First-principles data

IrPTe [P21/c]
functional: GGA-PBEsol
aggregate shear-wave velocity V_S: 3.013 km s⁻¹
Debye temperature from elastic constants: 373.7 K

Al₂Ga₃BAs₆ [C2, no. 5]
functional: GGA-PBEsol
computed largest energy gap near the Fermi level: 0.976 eV
computed electronic gap between occupied and empty levels: 0.976 eV

CdO [P63/mmc], (0001) surface, 9.5 Å film
functional: HSE
ionization energy: 5.95 eV

ordered BeSn₀.₅Si₀.₅As₂ [I-4, no. 82], point defect Mg_Be (site 2 of 2), 1 in 10
functional: DD-RSH-CAM
computed largest energy gap near the Fermi level: 1.403 eV
computed electronic gap between occupied and empty levels: 1.403 eV

AlIn₂Zr₃ [P4/mmm, no. 123], point defect Tl_Al, 1 in 4
functional: r²SCAN
electronic DOS in a window of about ±0.4 eV centered on the Fermi energy: 0.607 states/eV per atom

barium chromate(100) surface [I4₁/amd, no. 141], 3.9 Å film
functional: r²SCAN
ionization energy: 7.05 eV

TiMn2O6 [P-31m]
functional: r²SCAN
remark: not the ground state
V/N: 9.5 Å³/atom

beta-niobium subcarbide(11-20) surface [P-31m, no. 162], 8.1 Å film
functional: GAM
work function Φ: 3.34 eV

Nb₃Ti₂N₅(110) surface [I4/mmm, no. 139], 6.5 Å film
functional: HSEsol
computed band gap: 0.00 eV

MnFe2B [I-4], (110) surface, 11.8 Å film
functional: r²SCAN
work function Φ: 4.03 eV

ordered La₂Ni₂GeAs₀.₅P₀.₅ [Imm2, no. 44]
functional: r²SCAN
electronic DOS in a window of about ±0.4 eV centered on the Fermi energy: 0.638 states/eV per atom
formation energy referenced to the P-6m2 phases of La₂Ni₂GeAs and La₂Ni₂GeP: -1.345 meV atom⁻¹

Cu2ZnSiSSe3 [Cm]
functional: r2SCAN+rVV10
E_f: -0.53 eV per atom

CuRh₉Mn₂ [P4/mmm, no. 123]
functional: r2SCAN+rVV10
electronic DOS in a window of about ±0.4 eV centered on the Fermi energy: 1.240 states/eV per atom
degree of spin polarisation around E_F: 33.36 %
largest local magnetic moment (spin contribution): 3.800 μB

Ag₃NaS₂ [Fd-3m, no. 227], point defect Cu_Ag, 1 in 12
functional: r2SCANh
computed largest energy gap near the Fermi level: 1.869 eV
computed electronic gap between occupied and empty levels: 1.869 eV

silver tetrathiophosphate [Pmn2₁, no. 31], point defect In_Ag (site 1 of 2), 1 in 12
functional: rev-vdW-DF2
remark: doubtful: it includes the strain energy of another functional's geometry
substitutional energy: -0.10 eV

SnS2 [Fd-3m]
functional: r²SCAN
computed band gap: 1.54 eV
measured: SnS2 (2H polytype, hexagonal layered, P-3m1): band gap = 2.48 eV (single crystal, 0 K, FTIR optical absorption)

trigonal V₂ErK₃O₈
functional: HSE
computed electronic gap between occupied and empty levels: 5.067 eV
largest local magnetic moment (spin contribution): 2.957 μB

AlCo₂Si₂ [P-3m1, no. 164], point defect Li_Al, 25% Li
functional: TM
electronic DOS in a window of about ±0.4 eV centered on the Fermi energy: 0.478 states/eV per atom

Ni₂PtFe₃(100) surface [Pmma, no. 51], 7.3 Å film
functional: BEEF-vdW
net magnetic moment μ: 1.67 Bohr magnetons per atom

In₃AsSSe₂ [Pmn2₁, no. 31]
functional: HISS
electron effective mass m*: 0.16 m_e

Ni₁₆La₇ [Fmm2, no. 42], point defect Pt_Ni (6-fold site), 1 in 32
functional: MS-PBEl
remark: doubtful: it includes the strain energy of another functional's geometry
substitutional energy: -1.38 eV

Ga₂NiY [Cmcm, no. 63]
functional: MACE-MPA-0 (machine-learned potential)
Hill shear modulus: 43.94 GPa
E_VRH: 112.2 GPa
Poisson's ratio (Voigt–Reuss–Hill average): 0.277
polycrystalline longitudinal sound velocity: 4.564 km s⁻¹
aggregate shear-wave velocity V_S: 2.534 km s⁻¹
Debye temperature from elastic constants: 324.2 K

YScGe2 [Pmc21], (010) surface, 5.6 Å film
functional: PET-OMAD-S (machine-learned potential)
surface energy: 1.44 J/m2

Hf2Sb [I4/mmm], (001) surface, 4.7 Å film
functional: HSE
work function Φ: 3.55 eV

PtCoSr₂O₆, slab cut parallel to the (100) plane, about 8 Å thick, with Se for the outermost O
functional: GGA-PBEsol
avg. NN distance r_NN: 2.077 Å
thickness between the outermost atoms: 9.436 Å
nearest-neighbour separation between a substitutional atom and the host film: 2.192 Å

BiGaPt₅ [P4/mmm, no. 123], point defect Sb_Bi, 1 in 4
functional: r2SCAN+SOC
remark: doubtful: it includes the strain energy of another functional's geometry
substitutional energy: -1.01 eV

magnesium nitride [P6₃/mmc, no. 194], point defect O_N (6-fold site), 1 in 28
functional: r²SCAN
lattice parameter along the a axis: 3.461 Å
length of lattice vector c: 12.16 Å
doped-site bond distance d_avg, averaged over the 6 nearest neighbours: 2.283 Å
relative variation of the volume per atom: 0.800 %

Cd2HgS3 [Cmc21], (100) surface, 6.2 Å film
functional: N12
computed minimum direct energy gap: 1.787 eV

Mo₆WNb₂(100) surface [C2/m, no. 12], 18.2 Å film
functional: r²SCAN
work function Φ: 3.91 eV

CoFe₂Hf₆N₆ [Fmmm, no. 69]
functional: PET-OMat-S (machine-learned potential)
V/N: 11.7 Å³/atom

ordered Zr₀.₅Ti₀.₅N [I4₁/amd, no. 141], neutral point defect V_N, 32-atom cell, from the pure elements
functional: HSE
remark: doubtful: it includes the strain energy of another functional's geometry
defect formation enthalpy ΔH_f: 2.89 eV

AgCu₃Ge₂S₆ [P1, no. 1]
functional: GGA-PBEsol
formation energy referenced to the Cc phases of Cu₂GeS₃ and Ag₂GeS₃: 7.587 meV atom⁻¹